Simulation summary

With PBEsol+DMFT, we obtain for orthorhombic SrCuO2 (-3.6% axial strain along [001] at fixed cross-section) a calculated band gap of 1.6 eV. When SrCuO2 (Cmcm) is measured, the optical gap is 1.42 eV (roughly, for light polarised along the Cu–O chains, at 300 K, by optical absorption and photoreflectance, on a single crystal).